Simulation summary

| Compound | Space group | System | Theory | Calculated band-gap energy [eV] | experiment |
|---|---|---|---|---|---|
| C8H4N2 | P21/c | - | SCAN0 | 5.21 | - |
| SnTl2GeP4 | Fmm2 | - | HSE06 hybrid DFT | 0.00 | - |
| BaAu2HfSe4 | I222 | - | SCAN | 1.48 | - |
| WGeO4 | P-421m | - | TASK | 0.42 | - |
| SrRuFeO6 | P-31c | - | HSE06 hybrid DFT | 1.84 | - |
| CdSiO3 | R-3 | - | B1WC | 3.91 | CdSiO3 (P21/c): band gap = 5.1 eV (powder, 10 K, synchrotron UV-VUV luminescence excitation edge) |
| ZrAl3-type Pd3In | I4/mmm | - | HSE06 hybrid DFT | 0.00 | - |
| TlGaSeTe | P-6m2 | -1.5% (0001) biaxial strain | r2SCAN0 | 1.00 | - |
| AlB2-type TiB2 | P6/mmm | under +1.12% shear between [1-100] and [11-20] | r2SCAN meta-GGA | 0.00 | unstrained TiB2 (P6/mmm): band gap = 0 eV (a metal, no gap) |
| Ir3AgCu4 | Cm | +0.5% biaxial strain in the (001) plane | HSE06 hybrid DFT | 0.00 | - |
| Zr3Co3Zn2Hg | Amm2 | Amm2 configuration, 33% heteroatomic pairs | PBEsol+DMFT | 0.00 | - |
| Nb3Te2 | I4/mmm | -1.5% uniaxial strain parallel to [110] | DFT-LDA | 0.00 | - |